Calculations on Ta2Nb2In (space group C2/m) with DFT-r2SCAN yield a cell volume per atom of 18.8 Å3/atom.

Calculations on TiRhGa₂ (space group No. 63) with DFT-r2SCAN yield a cell volume per atom of 15.3 Å3/atom.

Calculations on Fr₄BeBi₂ (space group No. 166) with r2SCAN+rVV10 yield a cell volume per atom of 53.4 Å3/atom.

Calculations on Sr₂YPtO₆ (space group No. 225) with DFT-r2SCAN yield a cell volume per atom of 14.0 Å3/atom.

Calculations on MgNi₄In₈ (space group No. 139) with DFT-r2SCAN yield a cell volume per atom of 18.5 Å3/atom.

With r2SCAN+rVV10, we obtain for Fr2NaPuCl6 (space group Fm-3m) a cell volume per atom of 31.7 Å3/atom.

With r2SCAN+rVV10, we obtain for Na₃AmI₆ (space group No. 5) a cell volume per atom of 38.1 Å3/atom.

With r2SCAN+rVV10, we obtain for C₇H₅ClO₂Ru (space group No. 14) a cell volume per atom of 12.3 Å3/atom.

With DFT-r2SCAN, we obtain for NdRu₂B₂ (space group No. 70) a cell volume per atom of 14.8 Å3/atom.

Calculations on CaLa₂Rh (space group No. 166) with DFT-r2SCAN yield a cell volume per atom of 36.8 Å3/atom.

With DFT-r2SCAN, we obtain for Zr2Ir3Al9 (space group Cmcm) a cell volume per atom of 15.8 Å3/atom.

Calculations on Re₂Co₂₁B₆ (space group No. 225) with DFT-r2SCAN yield a cell volume per atom of 9.6 Å3/atom. As measured, it has a volume of 10.02 Å³/atom (diffraction).

Calculations on CsCuMgF₆ (space group No. 74) with DFT-r2SCAN yield a cell volume per atom of 14.7 Å3/atom.

Calculations on V₃RhIr₂ (space group No. 123) with DFT-r2SCAN yield a cell volume per atom of 13.7 Å3/atom.

Calculations on ZrRhAs (space group F-43m) with DFT-r2SCAN yield a cell volume per atom of 18.7 Å3/atom.

With DFT-r2SCAN, we obtain for Ag₄SeF₃ (space group No. 139) a cell volume per atom of 16.1 Å3/atom.

With DFT-r2SCAN, we obtain for Ni2CuAu (space group I-4m2) a cell volume per atom of 12.5 Å3/atom.

With r2SCAN+rVV10, we obtain for ordered Rb₀.₅Li₀.₅NpTe₂ (space group No. 63) a cell volume per atom of 34.6 Å3/atom.

Calculations on CaLaAu₂ (space group No. 38) with DFT-r2SCAN yield a cell volume per atom of 26.5 Å3/atom.

Calculations on K2TlAgCl6 (space group P21/c) with r2SCAN+rVV10 yield a cell volume per atom of 26.5 Å3/atom.

Calculations on Tl3YU2Te6 (space group C2/m) with r2SCAN+rVV10 yield a cell volume per atom of 35.2 Å3/atom.

Calculations on TiNiB₃ (space group No. 63) with DFT-r2SCAN yield a cell volume per atom of 8.3 Å3/atom.

With r2SCAN+U, we obtain for UMoO5 (space group Pcca) a cell volume per atom of 14.0 Å3/atom. In the lab, UMoO5 (Pcca) shows a volume of 13.80 Å³/atom (293 K, diffraction).

With r2SCAN+rVV10, we obtain for CsK₂CdI₅ (space group No. 140) a cell volume per atom of 41.8 Å3/atom.

Calculations on Ir₂B (space group No. 43) with DFT-r2SCAN yield a cell volume per atom of 12.2 Å3/atom.

Calculations on TiMnB3 (space group Cmcm) with DFT-r2SCAN yield a cell volume per atom of 8.5 Å3/atom.

Calculations on NbIr (space group P4/mmm) with DFT-r2SCAN yield a cell volume per atom of 15.8 Å3/atom. As measured, it has a volume of 15.65 Å³/atom (diffraction).

Calculations on CaLaPtGa (space group No. 38) with DFT-r2SCAN yield a cell volume per atom of 25.6 Å3/atom.

With r2SCAN+U, we obtain for BiCrTiO6 (space group P42nm) a cell volume per atom of 11.3 Å3/atom.

Calculations on Ag₃Sn (space group No. 139) with DFT-r2SCAN yield a cell volume per atom of 18.9 Å3/atom. As measured, Ag3Sn (Pmmn) has a volume of 18.49 Å³/atom (diffraction).

Calculations on SrInSn (space group No. 194) with DFT-r2SCAN yield a cell volume per atom of 31.6 Å3/atom.

Calculations on TaCo₂B₂ (space group No. 11) with DFT-r2SCAN yield a cell volume per atom of 9.6 Å3/atom.